We ran r2SCAN+D4+SOC on rhombohedral ordered In0.25Ga0.75P0.75Sb0.25 in R3m (in the InAl3P3Sb lattice) and found that its calculated band gap is 0.00 eV.
We ran PET-OMat-S (machine-learned potential) on monoclinic CsBeCl3 in C2/m and found that its bulk modulus is 9 GPa.
We ran GGA-PBEsol on B4 MgSe and found that its lowest optical phonon at the zone centre (negative if imaginary) is 53.86 cm⁻¹, its mean lattice thermal conductivity at 300 K is 16.05 W/(m K), its lattice thermal conductivity across the c axis at 300 K is 15.10 W/(m K), its lattice thermal conductivity along the c axis at 300 K is 17.94 W/(m K) and its mean lattice thermal conductivity at 300 K with a single isotope of each element is 17.10 W/(m K).
We ran r²SCAN on rhombohedral Zn2AlBiO6 in R3 (-1% biaxial strain parallel to (11-20)) (remark: without LO-TO splitting) and found that its highest zone-center phonon frequency is 639 cm⁻¹.
We ran HSE on monoclinic ordered Pb2CdS1.5Se1.5 in C2/m (+2.25% [010] uniaxial strain, lateral dimensions fixed) and found that its calculated smallest direct gap is 1.117 eV, its energy relative to the unstrained cell is 3.837 meV/atom and its uniaxial stress, positive in tension is 2.057 GPa.
We ran r²SCAN on rhombohedral ordered Ga0.5Al0.5N in R-3m (pressurized to 16 GPa) and found that its change in volume is -5.326 %.
We ran TASK on rhombohedral Sc2Co3Ga in R-3m (+1% [1-100] uniaxial strain, lateral dimensions fixed) and found that its density of states within about 0.2 eV of the Fermi level is 1.125 states/eV per atom.
When trigonal ordered In0.25Al0.75Sb0.75As0.25 in P3m1 is calculated with r²SCAN, the calculated band gap is 0.16 eV.
We ran PBEsol+D3(BJ) on rhombohedral GaS in R-3m and found that its lowest optical phonon at the zone centre (negative if imaginary) is 70.95 cm⁻¹.
When monoclinic ordered BiPTe2I1.5Br0.5 in Cm is calculated with B3PW91 (remark: doubtful: it includes the strain energy of another functional's geometry), the energy of mixing from BiPTe2I2 and BiPTe2Br2 in the Pm structure is 2.939 meV/atom.
We ran MACE-MPA-0 (machine-learned potential) on monoclinic ordered Sr0.5Ca1.5Si0.5Ge0.5O4 in C2 and found that its volume is 14.6 Å³ per atom.
When Ca2Pd2CoNiP4 in C222 is calculated with GGA-PBEsol, the lowest optical phonon at the zone centre (negative if imaginary) is 103.1 cm⁻¹.
We ran DD-r2SCANH+SOC on monoclinic KLaHf2O6 in C2/m and found that its calculated smallest direct gap is 6.681 eV.
We ran PET-OMat-S (machine-learned potential) on tetragonal TaNiCu2 in P4/mmm and found that its formation energy is 0.09 eV per atom.
When TiCu2Ga in P4/mmm is calculated with HSE (remark: doubtful: it relaxed to a cell whose proportions differ from the given one's by over 8%), the lowest optical phonon at the zone centre (negative if imaginary) is 109.2 cm⁻¹.
When monoclinic CdHgZn4Se2Te4 in C2 is calculated with r²SCAN, the volume is 28.7 Å³ per atom.
When GdCuO2 in P63/mmc (at 1.5 GPa) is calculated with EV93, the net magnetic moment is 1.75 μB per atom.
We ran r²SCAN on zincblende BeO and found that its density is 3.037 g/cm³, its mean distance to the nearest neighbour is 1.644 Å, its lattice constant a is 3.796 Å and its mean distance from the O site to its 4 nearest neighbours is 1.644 Å. In the lab, BeO (bromellite, P63mc) shows a density of 3.02 g/cm³.
We ran PET-OMat-S (machine-learned potential) on tetragonal ordered In0.4Ga0.4Al0.2Sb in I-4m2 and found that its lowest optical phonon at the zone centre (negative if imaginary) is 36.30 cm⁻¹, its mean lattice thermal conductivity at 300 K is 9.668 W/(m K), its lattice thermal conductivity across the c axis at 300 K is 10.96 W/(m K) and its mean lattice thermal conductivity at 300 K with a single isotope of each element is 9.740 W/(m K).
When rhombohedral V2CSe2 in R-3m is calculated with rVV10, the bulk modulus is 67 GPa.
We ran BEEF-vdW on trigonal HfTi2GeC4 in P3m1 and found that its lowest optical phonon at the zone centre (negative if imaginary) is 73.56 cm⁻¹.
We ran GGA-PBEsol on CaAg2Te2 in P-3m1 and found that its volume is 26.3 Å³ per atom.
We ran HSE on W2Mo in P4/mmm and found that its volume is 15.7 Å³ per atom.
When MgScAuCu in F-43m (on the lattice of MgScIrCu) is calculated with r²SCAN, the mean distance to the nearest neighbour is 2.740 Å and the mean distance from the Au site to its 8 nearest neighbours is 2.740 Å.
We ran r²SCAN on triclinic Mg6SO3Se2 in P1 (+2% biaxial strain parallel to (100)) and found that its static dielectric constant is 8.4.
We ran r²SCAN on NiNb2O6 in C2/m and found that its volume is 12.1 Å³ per atom. When NiNb2O6 (Pbcn) is measured, the volume is 11.09 Å³/atom (diffraction).
When tetragonal ZrVSi in P4/nmm (in the NbVSi lattice) is calculated with GGA-PBEsol, the density of states within about 0.2 eV of the Fermi level is 0.435 states/eV per atom, the Drude plasma energy (mean over directions) is 3.964 eV, the Drude plasma energy (in the basal plane) is 4.275 eV, the Drude plasma energy (along c) is 3.255 eV, the resistivity times mean free path, ρλ (mean over directions) is 14.27 10⁻¹⁶ Ω m² and the resistivity times mean free path, ρλ (in the basal plane) is 12.37 10⁻¹⁶ Ω m².
We ran r²SCAN on tetragonal BaAgSi3 in I4mm and found that its resistivity at 300 K is 21.9 μΩ cm.
We ran r²SCAN on orthorhombic Li2CdGeSe2Te2 in Fmm2 and found that its lowest optical phonon at the zone centre (negative if imaginary) is 43.33 cm⁻¹.
When trigonal Au2CrO2 in P-3m1 is calculated with GGA-PBEsol, the net magnetic moment is 0.54 μB per atom.
When CsKAu2F8 in Imm2 is calculated with HISS+SOC, the lowest optical phonon at the zone centre (negative if imaginary) is -39.73 cm⁻¹.
We ran TASK on tetragonal CsCaBr3 in P4/mbm and found that its calculated band gap is 6.54 eV.